Computed values

## ordered Mg₀.₅Cd₀.₅S₀.₅Te₀.₅ [P3m1, #156], at a (0001) biaxial strain of +1%, indices referred to the ordered structure's axes
HSE03 results
calculated max. energy gap near E_F: 1.351 eV
calculated occupied-unoccupied gap: 1.351 eV

## Zn2Cd6S3Se5 [Cm]
DFT-PBE results
density: 5.014 g/cm3
average nearest-neighbor distance: 2.538 Å
length of lattice vector a: 28.70 Å
lattice parameter b: 4.227 Å
cell length c: 7.320 Å
conventional-cell β: 104.8 °

## HfO₂ [P4₂/nmc, #137], (100) face, film thickness 9.0 Å
RPBE results
ionization potential: 4.9 eV

## Pt [Fm-3m]
DFT-PBEsol results
calculated E_g: 0.0 eV
experimental value: band gap = 0 eV (a metal, no gap)

## CaAgAs [P63/mmc], (11-20) surface, 4.4 Å film
PET-MAD-S 1.6 (machine-learned potential) results
surface energy: 0.9 J m-2

## SiSn [F-43m]
HSE06@PBE results
calculated E_g: 1.0 eV

## hcp Cu [P6₃/mmc, #194], substitutional gold dopant, 1 out of 36
DFT-PBEsol results
ΔE_sub: 0.0 eV

## Ti₃Sr₂BaO₉ [P-3m1, #164], scandium on the titanium site (site 2 of 2), 1 out of 6
DFT-PBEsol results
ΔE_sub: 1.6 eV

## Ga2AlN3 [P3m1], Hg substituting for Ga (site 2 of 2), 1 in 8
DFT-PBEsol results
calculated max. energy gap near E_F: 1.210 eV
calculated occupied-unoccupied gap: 0.000 eV
experimental value: Ga2AlN3 (alloy, P63mc): band gap = 4.09 eV (film, photoluminescence peak)

## GeSb₂S₄ [R3m, #160], selenium on the sulfur site (site 2 of 4), 1 out of 16
HSE06@PBE results
remark: doubtful: the step to a band edge, which was taken from another method's bands, may not hold here
calculated max. energy gap near E_F: 0.202 eV
calculated occupied-unoccupied gap: 0.202 eV

## chalcopyrite SnBeP₂, (110) face, film thickness 7.6 Å
DFT-PBE results
ionization potential: 5.1 eV

## Al3NPAs [Imm2], neutral Al-on-P antisite, 30-atom cell
DFT-r2SCAN results
mean radial displacement of the defect's first coordination shell (positive outward): 0.165 Å
largest host-atom relaxation distance: 0.286 Å